DFT results

Cs2BaSrTe2F2 [P4mm]; SevenNet-0 (machine-learned potential); cell volume per atom: 33.4 A^3/atom
Tl$_2$MnSiSe$_4$ [I$\bar{4}$2m]; PET-OMat-S (machine-learned potential) (remark: not the ground state); cell volume per atom: 27.5 A^3/atom
Nb$_2$Mo$_2$WAl [Cm]; PET-OMat-S (machine-learned potential); cell volume per atom: 16.7 A^3/atom
Hg$_2$SeTe [I$\bar{4}$2d]; r²SCAN; cell volume per atom: 32.5 A^3/atom
vacancy-ordered double perovskite rubidium hexachlorostannate(IV); HSE06; cell volume per atom: 30.6 A^3/atom; vs experiment: volume 28.94 Å³/atom (diffraction)
Mn$_4$AlZn$_3$ [I4/mmm]; MACE-MPA-0 (machine-learned potential); cell volume per atom: 13.5 A^3/atom
Zn$_5$S$_3$Se$_2$ [C2]; PET-MAD-S 1.6 (machine-learned potential); cell volume per atom: 20.8 A^3/atom
Y4N2BrCl5 [Cm]; PBEsol; cell volume per atom: 22.6 A^3/atom
Ba$_2$La$_2$CoTe$_2$O$_{12}$ [R$\bar{3}$]; r²SCAN; cell volume per atom: 13.8 A^3/atom
Ag$_3$VS$_3$Se [R3m]; PBEsol; cell volume per atom: 25.6 A^3/atom
Al$_3$GaS$_4$F$_4$ [P3m1]; rVV10; cell volume per atom: 19.3 A^3/atom
Au$_5$Cu [Cmmm]; EAM (force field); cell volume per atom: 15.8 A^3/atom
LaTa$_2$Ru$_3$ [P4/mmm]; r²SCAN; cell volume per atom: 17.9 A^3/atom
SrTiIr [P4/nmm]; PBEsol; cell volume per atom: 24.2 A^3/atom
Hf3InP [Cmcm]; PBEsol; cell volume per atom: 20.2 A^3/atom
ε1-tricopper germanide; r²SCAN; cell volume per atom: 12.4 A^3/atom
SrNiH$_6$ [R$\bar{3}$m]; PBEsol; cell volume per atom: 8.9 A^3/atom
tungsten(IV) telluride [P$\bar{6}$m2]; rVV10; cell volume per atom: 27.0 A^3/atom
Zn2SSe [I-42d]; PBEsol; cell volume per atom: 20.8 A^3/atom
Ru$_3$Ge [P6$_3$/mmc]; LDA; cell volume per atom: 13.4 A^3/atom
tetragonal Co$_{2}$Ge$_{2}$Sm [I4/mmm, tetragonal]; PBEsol; cell volume per atom: 15.9 A^3/atom
RhCu5 [Cmmm]; r²SCAN; cell volume per atom: 11.9 A^3/atom
Ta5W4Mo [P4/mmm]; EAM (force field); cell volume per atom: 16.8 A^3/atom
CuCNSe [Cmc21]; PBEsol; cell volume per atom: 19.1 A^3/atom
ScZr$_8$ [P6/mmm]; PBEsol; cell volume per atom: 22.2 A^3/atom
CsMg4As3 [P4/mmm]; PBEsol; cell volume per atom: 26.5 A^3/atom
La2Cu5PdNi4 [Cmmm]; r²SCAN; cell volume per atom: 15.0 A^3/atom
Ru$_2$PtNiAl$_4$ [Pmm2]; r²SCAN; cell volume per atom: 13.1 A^3/atom
fluorite-type AuGa$_2$; r²SCAN; cell volume per atom: 18.9 A^3/atom; vs experiment: volume 18.57 Å³/atom (diffraction)
In$_2$Al$_3$As$_4$Sb [Imm2]; PBEsol; cell volume per atom: 26.2 A^3/atom
Zr$_2$V$_3$IrGa$_2$ [Imm2]; r²SCAN (remark: doubtful); cell volume per atom: 16.4 A^3/atom
Mn$_4$Ir$_3$PtSn$_4$ [P$\bar{4}$3m]; TM (remark: not the ground state); cell volume per atom: 18.9 A^3/atom